Calculated properties

When SnCdGe2N4 (Cm) (on the lattice of SnZnGe2N4) is calculated with PBE0@PBE, the calculated smallest direct gap is 2.214 eV. When Hf1 O8 Ti3 (Cmmm) (+3% biaxial strain parallel to (010)) is calculated with DFT-PBE, the calculated smallest direct gap is 1.917 eV. When Al1 In1 P2 (P-4m2) (uniaxially strained by +1.6% along [001]) is calculated with GLLB-SC, the calculated smallest direct gap is 2.865 eV. Experiment gives In0.5Al0.5P (zincblende random alloy, F-43m) a smallest direct gap of 2.6 eV (film, low-temperature optical absorption). When rhombohedral barium titanate is calculated with GW (G0W0@LDA), the calculated smallest direct gap is 4.333 eV. Experimentally, BaTiO3 (P4mm) has a smallest direct gap of 3.05 eV (298 K, optical absorption). When NaTlO (P63mc) (+1% biaxial strain in the (0001) plane, other dimensions held) is calculated with PBEsol+D3(BJ), the calculated smallest direct gap is 1.514 eV. We ran DFT-PBEsol on F4 Mg1 Zn1 (I41/amd) (P = 7.5 GPa) and found that its calculated smallest direct gap is 4.527 eV. When P2 Pb2 S7 (C2) (uniaxially strained by +1% along [001]) is calculated with HSE06@PBE, the calculated smallest direct gap is 2.757 eV. We ran DFT (LDA) on GeBi2Sb2Te7 (P-3m1) (remark: doubtful: the gap is so narrow that the bands may be crossed or inverted) and found that its calculated smallest direct gap is 0.109 eV.